Calculated properties

InNTi2 [No. 194]
functional: linear response in PBEsol, with spin-orbit coupling
electron-phonon coupling λ, with spin-orbit coupling: 0.40

Cu2InBSe4 [I-4]
functional: MPB, on r2SCAN with the gap of HSE06
least pitch of two waveguides at 1550 nm: 1283 nm

In2P4Sr3 [No. 58]
functional: r2SCAN+rVV10
shear modulus: 32 GPa
Young's modulus: 79 GPa

Cu2Al2TeSe3 [C2], (001) surface
functional: r2SCAN
surface energy: 0.42 J/m²

N3Y4(0001) slab [No. 166]
functional: r2SCAN+rVV10
surface energy: 1.42 J/m²

GaNaZn [No. 44]
functional: linear response in r2SCAN
electron-phonon coupling λ: 0.385

Ca2V2O7 [P-1]
functional: r2SCAN
remark: or more
electron mass in the heaviest direction: 50 mₑ

Ba2Bi3 [Immm]
functional: r2SCAN
volume: 39.4 Å³ per atom
experiment: volume 38.43 Å³/atom (293 K, diffraction)

Cu5Li2O14Si4 [No. 2]
functional: r2SCAN+U with the gap of HSE06, with independent particles
film's extinction coefficient k at 365 nm: 0.00
film's refractive index n at 365 nm: 1.88

NiSb2Ti4 [No. 140]
functional: r2SCAN
volume: 18.5 Å³ per atom

BaCuS3Sc [No. 63]
functional: HSE06, with r2SCAN's spin-orbit correction
calculated band gap in the photodiode: 1.74 eV

CdCu2S2SnTe2 [No. 5]
functional: r2SCAN+rVV10 with the gap of HSE06, with independent particles
film's extinction coefficient k at 365 nm: 1.01
film's refractive index n at 365 nm: 3.03